Computed values

With HISS, we obtain for the (110) surface of RbHgF2Br (P21/m) (15.6 Å film) a calculated minimum direct band gap of 4.520 eV.

With HSEsol, we obtain for Ra2 Sn1 (Fm3̄m, No. 225) a calculated minimum direct band gap of 0.488 eV.

Calculations on In1 S3 Sb1 (C2/m, No. 12) with HISS yield a calculated minimum direct band gap of 2.247 eV and a harmonic mean of the directional hole effective masses of 0.783 m_e.

With HSEsol, we obtain for a Ca1 Cl2 I2 Rb2(100) slab (I4/mmm, No. 139) (13.3 Å film) a calculated minimum direct band gap of 4.626 eV.

Calculations on MgLa2O4 (Cmce) with GGA-PBEsol yield a calculated minimum direct band gap of 3.299 eV.

Calculations on the (110) surface of Fr2NiCl6 (Fm-3m) (14.5 Å film) with HSE yield a calculated minimum direct band gap of 2.002 eV.

In the lab, Cd1 O1 (Fm-3m) shows a smallest direct gap of 2.22 eV (polycrystal, optical, degenerate n-type, annealed at 800 C, Burstein-shifted, photocurrent spectroscopy). Calculations on Cd1 O1 (Pm3̄n, No. 223) with HSE yield a calculated minimum direct band gap of 1.552 eV.

With HSE, we obtain for a Cd1 Mg1 S1 Se1(100) slab (Pmn2₁, No. 31) (6.2 Å film) a calculated minimum direct band gap of 3.316 eV.

Calculations on an O3 S1 Zn4(100) slab (I4̄2m, No. 121) (11.9 Å film) with HSE yield a calculated minimum direct band gap of 1.161 eV.

With HSE, we obtain for Au1 La1 S1 Sr1 Te2 (Cmcm, No. 63) a calculated minimum direct band gap of 1.457 eV.

Calculations on Cl3 Cs1 K2 (Immm, No. 71) with HSE12 yield a calculated minimum direct band gap of 6.586 eV.

With HSE, we obtain for a Fr1 Pb1 Sb1(110) slab (C2/m, No. 12) (8.6 Å film) a calculated minimum direct band gap of 0.882 eV.

With DFT-LDA, we obtain for an Al3 In2 P3 Sb2(112̄0) slab (R3m, No. 160) (4.2 Å film) a calculated minimum direct band gap of 1.754 eV.

Experiment gives bulk Cu2SiS3 (Cc) a band gap of 2.56 eV (powder). Calculations on the (010) surface of Cu2SiS3 (Imm2) (10.8 Å film) with HISS yield a calculated minimum direct band gap of 1.814 eV.

Calculations on an Ac1 As1 O1 Zn1(101) slab (P4/nmm, No. 129) (7.6 Å film) with HSE yield a calculated minimum direct band gap of 1.459 eV.

Calculations on Cl3 Cs1 Sr1 (P4/mbm, No. 127) with HSE yield a calculated minimum direct band gap of 6.565 eV.